First-principles data

monoclinic CoFeF₆ [P2/c, #13] | r2SCAN+U fit to orders, Monte Carlo | Néel point from a spin-model fit to magnetic orders: 392 K
Mn2F5 [C2/m], transition: Néel | PBE+U fit to orders, Monte Carlo | Néel point from a spin-model fit to magnetic orders: 164 K [expt.: Mn2F5 (phase not stated): Néel temperature = 54 K (magnetic measurements)]
cubic Mg₃NiO₄ [Pm3̄m, #221] | r2SCAN+U fit to orders, Monte Carlo | Néel point from a spin-model fit to magnetic orders: 347 K
monoclinic Co(OH)₂ (cobalt dihydroxide) [C2/m, #12] | r2SCAN+U+rVV10 fit to orders, Monte Carlo | Néel point from a spin-model fit to magnetic orders: 15 K [expt.: Co(OH)2 (brucite type, P-3m1): Néel temperature = 10 K (metamagnetic)]
cubic Ni₃CoO₄ [Pm3̄m, #221], transition: Néel | r2SCAN+U fit to orders, Monte Carlo | Néel point from a spin-model fit to magnetic orders: 304 K
monoclinic FePdOCl₃ [P2₁/m, #11], transition: Néel | r2SCAN+U+rVV10 fit to orders, Monte Carlo | Néel point from a spin-model fit to magnetic orders: 100 K
CsFeO2 [I-42d], transition: Néel | r2SCAN+rVV10 fit to orders, Monte Carlo | Néel point from a spin-model fit to magnetic orders: 1207 K
RbCr2AsSe2 [P-6m2], transition: Néel | r2SCAN+rVV10 fit to orders, Monte Carlo | Néel point from a spin-model fit to magnetic orders: 343 K
orthorhombic CoF₃ (cobaltic fluoride) [C222₁, #20], transition: Néel | r2SCAN+U fit to orders, Monte Carlo | Néel point from a spin-model fit to magnetic orders: 308 K [expt.: CoF3 (rhombohedral): Néel temperature = 460 K (G-type)]
Ba2Mn2O5 [Cmcm], transition: Néel | r2SCAN+U fit to orders, Monte Carlo | Néel point from a spin-model fit to magnetic orders: 398 K
tetragonal HeCoF₃ [I4₁/a, #88] | r2SCAN+U fit to orders, Monte Carlo | Néel point from a spin-model fit to magnetic orders: 101 K
rhombohedral CrMoO₃ [R3̄, #148], transition: Néel | r2SCAN+U fit to orders, Monte Carlo | Néel point from a spin-model fit to magnetic orders: 630 K
MnTiCl4 [P2/m] | r2SCAN+U+rVV10 fit to orders, Monte Carlo | Néel point from a spin-model fit to magnetic orders: 28 K
tetragonal ZnCoGeS₄ [I4̄2m, #121], transition: Néel | r2SCAN fit to orders, Monte Carlo | Néel point from a spin-model fit to magnetic orders: 168 K
orthorhombic RbFe₂F₇ [Pmc2₁, #26], transition: Néel | r2SCAN+U fit to orders, Monte Carlo | Néel point from a spin-model fit to magnetic orders: 262 K
rhombohedral FeF3 [R-3c], transition: Néel | r2SCAN+U fit to orders, Monte Carlo | Néel point from a spin-model fit to magnetic orders: 379 K [expt.: Néel temperature = 365 K (weak ferromagnet)]
MnCrO3 [P-1], transition: Néel | r2SCAN fit to orders, Monte Carlo | Néel point from a spin-model fit to magnetic orders: 179 K
monoclinic Mn₄AsCl₅ [C2/m, #12], transition: Néel | r2SCAN+U+rVV10 fit to orders, Monte Carlo | Néel point from a spin-model fit to magnetic orders: 89 K
MnSe2O5 [C2/c] | r2SCAN+U fit to orders, Monte Carlo | Néel point from a spin-model fit to magnetic orders: 7 K
orthorhombic SrMnP₂ [Amm2, #38], transition: Néel | r2SCAN fit to orders, Monte Carlo | Néel point from a spin-model fit to magnetic orders: 373 K
Rb2NiCrCl6 [I4/mmm], transition: Néel | r2SCAN+U+rVV10 fit to orders, Monte Carlo | Néel point from a spin-model fit to magnetic orders: 185 K
tetragonal KMnF₃ (potassium trifluoromanganate) [I4/mcm, #140] | r2SCAN+U fit to orders, Monte Carlo | Néel point from a spin-model fit to magnetic orders: 80 K [expt.: Néel temperature = 86.6 K (by photopyroelectric calorimetry, on a single crystal)]
tetragonal Rb₃FeF₅ [P4/mmm, #123], transition: Néel | r2SCAN+U fit to orders, Monte Carlo | Néel point from a spin-model fit to magnetic orders: 43 K
RbCoO2 [I-42d], transition: Néel | r2SCAN+U fit to orders, Monte Carlo | Néel point from a spin-model fit to magnetic orders: 667 K
orthorhombic ordered Sr₀.₅Ca₀.₅TcO₃ [Pmc2₁, #26], transition: Néel | r2SCAN fit to orders, Monte Carlo | Néel point from a spin-model fit to magnetic orders: 741 K
orthorhombic Li₂MnSe₂ [Fdd2, #43], transition: Néel | r2SCAN+rVV10 fit to orders, Monte Carlo | Néel point from a spin-model fit to magnetic orders: 227 K
CdGaCrF5 [Pmmm], transition: Néel | r2SCAN+U fit to orders, Monte Carlo | Néel point from a spin-model fit to magnetic orders: 23 K
tetragonal BaMn₂Bi₂ [I4/mmm, #139], transition: Néel | r2SCAN+rVV10 fit to orders, Monte Carlo | Néel point from a spin-model fit to magnetic orders: 462 K [expt.: Néel temperature = 387.2 K (by neutron diffraction, on a single crystal)]
tetragonal NiMn₂F₆ [P4₂/mnm, #136], transition: Néel | r2SCAN+U fit to orders, Monte Carlo | Néel point from a spin-model fit to magnetic orders: 63 K
Ba2NiPoO6 [Fm-3m], transition: Néel | r2SCAN+U fit to orders, Monte Carlo | Néel point from a spin-model fit to magnetic orders: 94 K
trigonal KCoFe₃O₇ [P3, #143], transition: Néel | PBE+U fit to orders, Monte Carlo | Néel point from a spin-model fit to magnetic orders: 1233 K